Calculated properties

[DFT-PBE] orthorhombic WNbO4 [Cmmm]: atomic volume = 11.6 A^3/atom
[DFT-PBEsol] monoclinic ordered Hf0.5Ti0.5O2 [P2_1], under biaxial strain of +0.8% in the (001) plane: atomic volume = 10.6 A^3/atom
[MACE-MPA-0 (machine-learned potential)] monoclinic Ni3Cu3Sn2 [Pm], uniaxial [001] strain of -3%: atomic volume = 13.4 A^3/atom
[PET-MAD-S 1.6 (machine-learned potential)] hexagonal Ta2NbN3 [P-6], under biaxial strain of -2% in the (10-10) plane: atomic volume = 11.2 A^3/atom
[rigid-ion Morse (force field)] orthorhombic TiGeO4 [Cmmm], under biaxial strain of -0.5% in the (010) plane: atomic volume = 9.9 A^3/atom
[DFT-PBE] orthorhombic Mg2Cd4ZnHgTe8 [Imm2], under biaxial strain of +1% in the (001) plane: atomic volume = 35.2 A^3/atom
[PBE+U] orthorhombic SrInVO4 [Pnma]: atomic volume = 12.8 A^3/atom
[DFT-PBEsol] orthorhombic MnFe2Co2 [Fmmm], under biaxial strain of +2.25% in the (001) plane: atomic volume = 11.2 A^3/atom
[DFT-PBEsol] cubic cesium tin bromide, under biaxial strain of -1.2% in the (111) plane: atomic volume = 37.8 A^3/atom
[PET-OMat-S (machine-learned potential)] cubic TiAl2 [Fm-3m]: atomic volume = 19.9 A^3/atom; vs experiment: TiAl2 (Cmmm): volume = 16.09 Å³/atom (diffraction)
[DFT (LDA)] NbWSe2Te2 [P-6m2], -1.5% uniaxial strain along [11-20]: atomic volume = 22.0 A^3/atom
[DFT-PBEsol] tetragonal ordered Sc0.75Al0.25N [P4/mmm], uniaxial [110] strain of +2.4%: atomic volume = 10.7 A^3/atom
[MACE-MPA-0 (machine-learned potential)] Li2BiGaO4 [P-3m1]: atomic volume = 14.2 A^3/atom
[PET-OMat-S (machine-learned potential)] orthorhombic NbRuCo2 [Pmm2], uniaxial [100] strain of -0.5%: atomic volume = 13.1 A^3/atom
[DFT-PBEsol] rhombohedral gallium [R-3m]: atomic volume = 21.6 A^3/atom; vs experiment: Ga (Cmcm): volume = 18.63 Å³/atom (220 K, diffraction)
[DFT-PBEsol] CuZnO2 [Cm], at 12 GPa: atomic volume = 10.7 A^3/atom